- RuNiGe₂Si₂ (R3̄m, rhombohedral): MVS calculated band gap 0.00 eV
- InGaAl₃Sb₅ (R3m, rhombohedral), under biaxial strain of +3% in the (0001) plane, other dimensions fixed: HSE06 calculated band gap 0.53 eV
- ScSbSe₃ (P2₁/m, monoclinic), (001) in-plane biaxial strain of +1.6%: r2SCAN+D3(BJ) calculated band gap 0.82 eV
- POBr3 (Pmn21), on the lattice of POCl3: LDA calculated band gap 3.12 eV
- Mg₂ZnSe₂Te (I4̄m2, tetragonal), sheared by +3.38% between the [100] and [001] axes: GW (G0W0@r2SCAN) calculated band gap 3.16 eV
- Be2GeSiSb4 (I-4): r2SCANh calculated band gap 0.56 eV
- Mg2PN3 (Cmc21), +1.5% uniaxial strain along [001]: RS-DDH calculated band gap 5.74 eV; vs experiment: unstrained Mg2PN3 (Cmc21): band gap = 5.0 eV (powder, diffuse reflectance)
- BaPbTiNbO6 (I4/mmm): HSE06 calculated band gap 0.00 eV
- ordered In₀.₇₅Al₀.₂₅Sb (C2/m, monoclinic), ordered C2/m structure with 46% unlike-atom pairs: PBEsol calculated band gap 0.00 eV
- RbLiPtF6 (P312): r2SCANh calculated band gap 4.55 eV
- weberite-type La₃NbO₇ (Pnma, orthorhombic), (100) in-plane biaxial strain of +2.4%: optPBE-vdW calculated band gap 3.15 eV; vs experiment: unstrained La3NbO7 (phase not stated): band gap = 3.9 eV (powder)
- Ta₂WVTe₈ (P3m1, trigonal), (0001) in-plane biaxial strain of -1.6%: r2SCAN+rVV10 calculated band gap 0.00 eV
- TiPtNi₂Si₄ (Pm, monoclinic), -1% strain applied along the [001] axis: LAK calculated band gap 0.00 eV
- VMoB₃ (C2/m, monoclinic): HSE12s calculated band gap 0.00 eV
- Ti2S (P63/mmc), on the lattice of Ti2Se: HSE06 calculated band gap 0.00 eV; vs experiment: unstrained Ti2S (Pnnm): band gap = 0 eV (metallic, no gap)
- Zr₂IrCo (R3̄m, rhombohedral): HSE06 calculated band gap 0.00 eV
- Ga₃Te₂Se₂ (C2/m, monoclinic): r2SCAN calculated band gap 0.00 eV
- CaMg₂Hg₃O₆ (C2/m, monoclinic): GW (G0W0@PBE) calculated band gap 3.32 eV
- PbZrO₃ (Pbam, orthorhombic), (001) in-plane biaxial strain of +1%: HSE06 calculated band gap 3.89 eV
- CsGeO₆Br (P312, trigonal), with the lattice vectors of CsGeO₆I: r2SCAN (remark: doubtful: two programs disagree under PBEsol) calculated band gap 1.71 eV
- Au₂In₂Sn (P3m1, trigonal): r2SCAN calculated band gap 0.00 eV
- Sr₂ZrTiN₄ (P4mm, tetragonal): PBEsol calculated band gap 0.82 eV
- NaAlSi (P4/nmm, tetragonal): r2SCAN calculated band gap 0.00 eV; vs experiment: band gap = 0 eV (a metal, no gap)
- Ru₂As₃N (Pm, monoclinic): r2SCAN calculated band gap 0.00 eV
- SrZnIn3 (I4mm): r2SCAN calculated band gap 0.00 eV
- TiCo2As2 (P-3m1), +0.5% uniaxial strain along [1-100]: r2SCAN calculated band gap 0.00 eV
- Hf₂Ti₄NiSb (Pm, monoclinic): HSE12s calculated band gap 0.00 eV
- Ga₂Se₃ (P6₁, hexagonal), under biaxial strain of +1% in the (101̄0) plane, other dimensions fixed: SG4 calculated band gap 0.92 eV; vs experiment: unstrained Ga2Se3 (phase not stated): band gap = 2.0 eV
- CuInSn₂O₆ (R3, rhombohedral), -4.5% strain applied along the [0001] axis: LDA+U calculated band gap 0.00 eV
- CoGaAl (P4₂/mmc, tetragonal): LDA calculated band gap 0.00 eV
- CO2 (R-3c), at 1 GPa: HSE06+D3 calculated band gap 8.47 eV
- Bi₆S₂Te₇ (C2/m, monoclinic), under biaxial strain of -4.5% in the (100) plane, other dimensions fixed: GW (G0W0@r2SCAN) calculated band gap 0.51 eV